Calculated properties

## NiSeO₄ (Pmn2₁)
r2SCAN+U results
maximum spin moment within an atomic sphere: 1.73 μB
energy of the lowest competing magnetic order relative to the lowest altermagnetic order: -5.2 meV per magnetic atom

## Be₂Cm₂GeO₇ (P-42₁m)
r2SCAN results
maximum spin moment within an atomic sphere: 6.42 μB
average spin splitting in the highest 1 eV of occupied states: 0.006 eV
mean spin-splitting energy over the first 1 eV of the unoccupied bands: 0.004 eV
energy of the lowest competing magnetic order relative to the lowest altermagnetic order: -0.1 meV per magnetic atom

## Fr₂AuCl₄ (P4/mmm)
r2SCAN+rVV10 results
maximum spin moment within an atomic sphere: 0.43 μB

## Mn₂HfTaO₈ (Cmmm)
r2SCAN+U results
maximum spin moment within an atomic sphere: 3.07 μB

## AgNiF6 (P21/c)
r2SCAN+U results
maximum spin moment within an atomic sphere: 1.05 μB
average spin splitting in the highest 1 eV of occupied states: 0.009 eV
mean spin-splitting energy over the first 1 eV of the unoccupied bands: 0.004 eV

## GdPdZn (P-62m)
r2SCAN results
maximum spin moment within an atomic sphere: 7.11 μB

## Ag₂CuF₄ (I4/mmm)
r2SCAN+U results
maximum spin moment within an atomic sphere: 0.79 μB

## BaCu₂CdF₈ (I422)
r2SCAN+U results
maximum spin moment within an atomic sphere: 0.78 μB
energy of the lowest competing magnetic order relative to the lowest altermagnetic order: -1.0 meV per magnetic atom

## Ag₂USe₃ (P2₁/m)
r2SCAN+rVV10 results
maximum spin moment within an atomic sphere: 2.02 μB

## CoCrWO₆ (P4₂nm)
r2SCAN+U results
maximum spin moment within an atomic sphere: 2.36 μB
average spin splitting in the highest 1 eV of occupied states: 0.081 eV
mean spin-splitting energy over the first 1 eV of the unoccupied bands: 0.053 eV
energy of the lowest competing magnetic order relative to the lowest altermagnetic order: -5.8 meV per magnetic atom

## RuO2 (Pbcn)
r2SCAN results
maximum spin moment within an atomic sphere: 0.78 μB
energy of the lowest competing magnetic order relative to the lowest altermagnetic order: -30 meV per magnetic atom

## MnN (F-43m)
r2SCAN results
maximum spin moment within an atomic sphere: 2.84 μB
observed: MnN (theta-MnN, tetragonally distorted NaCl type, I4/mmm): ordered moment 3.3 μB (for Mn, 300 K, neutron powder diffraction)

## CoRhSb₂ (P-3m1)
r2SCAN results
maximum spin moment within an atomic sphere: 0.60 μB

## Al₂TiCl₈ (P2₁/c)
r2SCAN+U+rVV10 results
maximum spin moment within an atomic sphere: 1.57 μB
energy of the lowest competing magnetic order relative to the lowest altermagnetic order: -1.0 meV per magnetic atom

## Ta2VRh5 (Pbam)
r2SCAN results
maximum spin moment within an atomic sphere: 1.39 μB
energy of the lowest competing magnetic order relative to the lowest altermagnetic order: -22 meV per magnetic atom

## CaCo₄O₈ (C2/m)
r2SCAN+U results
maximum spin moment within an atomic sphere: 1.02 μB
average spin splitting in the highest 1 eV of occupied states: 0.031 eV
mean spin-splitting energy over the first 1 eV of the unoccupied bands: 0.038 eV
energy of the lowest competing magnetic order relative to the lowest altermagnetic order: -0.1 meV per magnetic atom